Calculated properties

## In [Im-3m, No. 229]
PBE results
cell volume per atom: 27.8 Å3/atom
experiment: In (I4/mmm): volume = 25.49 Å³/atom (diffraction)

## WPBr [P-6m2]
PBE+D3(BJ) results
E_form: 0.11 eV per atom

## WMo2 [P-3m1, No. 164], +2.4% uniaxial strain along [0001], other dimensions held
EAM (force field) results
softest optical mode frequency at q = 0 (negative if unstable): 159.3 cm⁻¹

## LuAlO3 [R32, No. 155]
LDA results
computed band-gap energy: 4.05 eV

## Ni2GeSi [P2_1/m, No. 11]
PBE results
electronic density of states near the Fermi level (within about 0.4 eV): 0.284 states/eV per atom

## Co4NiSi10 [R-3m], +2.4% biaxial strain in the (10-10) plane, other dimensions held
LDA results
remark: doubtful
energy relative to the unstrained structure: 19.04 meV atom⁻¹

## AsRuO3 [R3m], +1.6% biaxial strain in the (0001) plane
r2SCAN results
electronic density of states near the Fermi level (within about 0.2 eV): 0.672 states/eV per atom
energy relative to the unstrained structure: 4.267 meV atom⁻¹
mean in-plane stress σ∥ (positive = tensile): 3.312 GPa

## RuO2 [Fm-3m], at 3 GPa
PBEsol results
enthalpy referenced to the rutile-type (P4₂/mnm) polymorph: 146.4 meV atom⁻¹

## InAs, -1.5% uniaxial strain along [111]
LDA results
cell volume per atom: 27.2 Å3/atom
experiment: unstrained InAs (F-43m): volume = 27.79 Å³/atom (diffraction)

## Mg3ZnO4 [I4/mmm, No. 139]
PBE+D3(BJ) results
crystal density: 2.857 g/cm³
average nearest-neighbor distance: 1.986 Å
unit cell dimension a: 5.634 Å
lattice constant c: 7.409 Å
avg. NN distance at the Mg site (4 neighbors): 1.988 Å

## SiO2 [C2/c, No. 15]
HSE06@PBE results
computed band-gap energy: 7.51 eV
experiment: SiO2 (phase not stated): band gap = 8.6 eV (bulk)

## Sr2HfZrO6 [P4/m, No. 83]
PBE results
computed lowest direct bandgap: 3.663 eV